L12 NbIr3, uniaxial strain ε = +3% along [111] / r2SCAN (remark: without LO-TO splitting) / maximum zone-center phonon frequency (no LO-TO splitting): 181 cm-1
cubic MgPd2Ga (No. 225) / r2SCAN (remark: without LO-TO splitting) / maximum zone-center phonon frequency (no LO-TO splitting): 284 cm-1
orthorhombic CaMgRh2C2 (No. 69), in the unit cell of CaMgRh2N2 / PBEsol (remark: without LO-TO splitting) / maximum zone-center phonon frequency (no LO-TO splitting): 1006 cm-1
TeSbBr (P3m1) / rev-vdW-DF2 (remark: without LO-TO splitting) / maximum zone-center phonon frequency (no LO-TO splitting): 186 cm-1
monoclinic In3PS3 (No. 8), in the unit cell of In3AsS3 / r2SCAN (remark: without LO-TO splitting) / maximum zone-center phonon frequency (no LO-TO splitting): 347 cm-1
trigonal BaInAlGe2 (No. 156) / r2SCAN (remark: without LO-TO splitting) / maximum zone-center phonon frequency (no LO-TO splitting): 252 cm-1
cubic WMnMoAl (No. 216), in the unit cell of WMnFeAl / MACE-MPA-0 (machine-learned potential) (remark: without LO-TO splitting) / maximum zone-center phonon frequency (no LO-TO splitting): 419 cm-1
CrB-type yttrium monosilicide, (100)-plane biaxial strain: -1.5% / HSE06 (remark: without LO-TO splitting) / maximum zone-center phonon frequency (no LO-TO splitting): 368 cm-1
LaFBr2 (P63/mmc), +1.5% uniaxial strain along [11-20] / HSE06+D3 (remark: without LO-TO splitting) / maximum zone-center phonon frequency (no LO-TO splitting): 302 cm-1
hexagonal Ga4Se3S (No. 186), +2.4% biaxial strain in (0001), no Poisson relaxation / r2SCAN+D3(BJ) (remark: without LO-TO splitting) / maximum zone-center phonon frequency (no LO-TO splitting): 318 cm-1; vs measured: unstrained Ga4Se3S (alloy, P-6m2): highest zone-centre phonon 324.9 cm⁻¹ (300 K, Raman scattering)
orthorhombic LaNi2PO (No. 63) / r2SCAN (remark: without LO-TO splitting) / maximum zone-center phonon frequency (no LO-TO splitting): 379 cm-1
monoclinic MgCdZn2Se2S2 (No. 5), (001)-plane biaxial strain: -1.5% / PBEsol (remark: without LO-TO splitting) / maximum zone-center phonon frequency (no LO-TO splitting): 364 cm-1